Simulation summary

* KAcCl4 (P4/mmm, No. 123), Na_K, 25% Na doping: HSE calculated widest gap near the Fermi level 5.820 eV, calculated gap between filled and empty levels 5.820 eV
* RbCu2Br3 (Cmcm, No. 63): r2SCANh calculated widest gap near the Fermi level 3.037 eV, calculated gap between filled and empty levels 3.037 eV
* ordered ZnS0.125Se0.875 (Cm, No. 8), S_Se (q = 0) (site 5 of 5), 32 atoms/cell: ωB97X calculated widest gap near the Fermi level 6.821 eV, calculated gap between filled and empty levels 6.821 eV
* B4 magnesium selenide, Ir_Mg, on 1 of 36 sublattice sites: r2SCAN0 calculated widest gap near the Fermi level 3.329 eV, calculated gap between filled and empty levels 3.329 eV, net spin moment of the cell 3 μB, largest spin moment on one atom 2.003 μB [experiment: undoped MgSe (zincblende, F-43m): band gap = 4.0 eV]
* MnBiVO5 (P1, No. 1): DD-r2SCANH calculated widest gap near the Fermi level 3.747 eV, calculated gap between filled and empty levels 3.747 eV, largest spin moment on one atom 4.397 μB [experiment: MnBiVO5 (P-1): band gap = 1.8 eV (powder, diffuse reflectance)]
* ordered MoS1.25Se0.75 (P3m1, No. 156), Se_S (q = 0) (site 1 of 5), 36 atoms/cell: r2SCANh calculated widest gap near the Fermi level 0.657 eV, calculated gap between filled and empty levels 0.657 eV
* triclinic bismuth tantalate, Ge_Ta (site 1 of 2), on 1 of 4 sublattice sites: BLYP calculated widest gap near the Fermi level 2.744 eV, calculated gap between filled and empty levels 0.000 eV [experiment: undoped BiTaO4 (P-1): band gap = 3.06 eV (powder, UV-vis diffuse reflectance)]
* Rb3VCO8 (Cm, No. 8), v_O (q = 0) (site 5 of 6), 26 atoms/cell: DD-RSH-CAM calculated widest gap near the Fermi level 7.432 eV, calculated gap between filled and empty levels 7.432 eV
* SnSb2Te4 (R-3m), Cu substituting for Sn, 1 in 4: HSE calculated widest gap near the Fermi level 0.643 eV, calculated gap between filled and empty levels 0.000 eV
* tavorite-type HFeSO5 (C2/c, No. 15): r2SCAN+rVV10 (remark: not the ground state) calculated widest gap near the Fermi level 0.923 eV, calculated gap between filled and empty levels 0.923 eV
* La2LuScO6 (P-6m2, No. 187), F_O (next to 3 Lu), on 1 of 24 sublattice sites: HSE (remark: doubtful: the cell, or its vacuum, may be too small for this result) calculated widest gap near the Fermi level 2.906 eV, calculated gap between filled and empty levels 1.302 eV
* ordered W0.5Mo0.5S1.5Te0.5 (R3m, No. 160), Bi_Te, on 1 of 4 sublattice sites: r2SCAN+D3(BJ) (remark: doubtful: the moment doesn't fit the electron count, so bands are partly filled on this k-mesh) calculated widest gap near the Fermi level 0.298 eV, calculated gap between filled and empty levels 0.000 eV
* CaPdF4 (I4/mcm, No. 140): GW (G₀W₀@r2SCAN) (remark: doubtful) calculated widest gap near the Fermi level 4.733 eV
* GeCu2O4 (Fddd, No. 70): MN12-SX (remark: not the ground state) calculated widest gap near the Fermi level 2.830 eV, calculated gap between filled and empty levels 2.830 eV, largest spin moment on one atom 0.749 μB [experiment: GeCu2O4 (I41/amd): ordered moment = 0.89 μB (for Cu, 2 K, neutron powder diffraction)]
* LaAuS2 (Pbcm, No. 57), P_S (5-fold site), on 1 of 16 sublattice sites: r2SCAN0 (remark: doubtful) calculated widest gap near the Fermi level 1.464 eV
* ordered Sn1.5Si1.5N4 (C2, No. 5), V_N (q = 0) (site 3 of 4), 28 atoms/cell: r2SCAN0 (remark: doubtful) calculated widest gap near the Fermi level 1.982 eV
* TiMnO4 (P21/c, No. 14), Ti_Mn (q = 0), 36 atoms/cell: DD-RSH-CAM calculated widest gap near the Fermi level 2.400 eV, calculated gap between filled and empty levels 2.400 eV, net spin moment of the cell 3 μB, largest spin moment on one atom 2.909 μB
* Rb2ThSnS4 (P2/m, No. 10), V_S (q = 0) (next to 2 Sn and 1 Th), 32 atoms/cell: GGA-PBEsol (remark: doubtful) calculated widest gap near the Fermi level 0.860 eV
* wurtzite InAs (P63mc), Bi substituting for In, 1 in 18: HSE06+SOC calculated widest gap near the Fermi level 0.241 eV, calculated gap between filled and empty levels 0.241 eV, largest spin moment on one atom 0.000 μB [experiment: InAs (wurtzite, P63mc): band gap = 0.48 eV (nanostructure, 10 K, polarized photocurrent spectroscopy)]
* NaYIn2I6 (R3, No. 146): RS-DDH calculated widest gap near the Fermi level 3.571 eV, calculated gap between filled and empty levels 3.571 eV
* SrGeN2 (P21/c, No. 14), Li_i (q = 0), 32 atoms/cell: GGA-PBEsol calculated widest gap near the Fermi level 1.417 eV, calculated gap between filled and empty levels 0.086 eV
* wurtzite AlN (P63mc), Bi substituting for Al, 1 in 36: M06-SX calculated widest gap near the Fermi level 3.361 eV, calculated gap between filled and empty levels 3.361 eV [experiment: undoped AlN (P63mc): band gap = 6.0 eV (direct)]
* ordered Cd0.6Hg0.2Zn0.2S (P1, No. 1), Zn_Cd (q = 0) (site 1 of 3), 30 atoms/cell: HSE calculated widest gap near the Fermi level 1.785 eV, calculated gap between filled and empty levels 1.785 eV
* ordered Cd0.5Zn0.5In2O4 (R3m, No. 160), V_In (q = 0) (6-fold site), 28 atoms/cell: DSH (remark: doubtful) calculated widest gap near the Fermi level 2.141 eV
* RbTlBr3 (R-3, No. 148), Hg_Tl (site 1 of 2), on 1 of 6 sublattice sites: LDA calculated widest gap near the Fermi level 0.919 eV, calculated gap between filled and empty levels 0.000 eV
* NaTi2Cl6 (P-31m, No. 162), Na_Ti (q = 0), 27 atoms/cell: r²SCAN calculated widest gap near the Fermi level 2.573 eV, calculated gap between filled and empty levels 0.000 eV
* zinc metasilicate (Ibam, No. 72), Bi_Si, on 1 of 8 sublattice sites: DD-RSH-CAM (remark: doubtful) calculated widest gap near the Fermi level 4.149 eV
* tetradymite-type Bi2Te2Se: r2SCANh calculated widest gap near the Fermi level 0.948 eV, calculated gap between filled and empty levels 0.948 eV [experiment: band gap = 0.3 eV (n-type)]
* Cs3PS3 (R3m, No. 160): GGA-PBEsol calculated widest gap near the Fermi level 2.323 eV, calculated gap between filled and empty levels 2.323 eV
* Rb2CrF5 (P4/mmm, No. 123): HSE calculated widest gap near the Fermi level 5.139 eV, calculated gap between filled and empty levels 5.139 eV, largest spin moment on one atom 2.561 μB
* YInSe3 (R3c, No. 161): DD-r2SCANH calculated widest gap near the Fermi level 1.983 eV, calculated gap between filled and empty levels 1.983 eV
* cubic hafnium(IV) nitride (I-43d, No. 220): DSH calculated widest gap near the Fermi level 1.950 eV, calculated gap between filled and empty levels 1.950 eV [experiment: band gap = 1.8 eV (cubic Th3P4 type, nearly direct; spectroscopy combined with theory, soft X-ray spectroscopy)]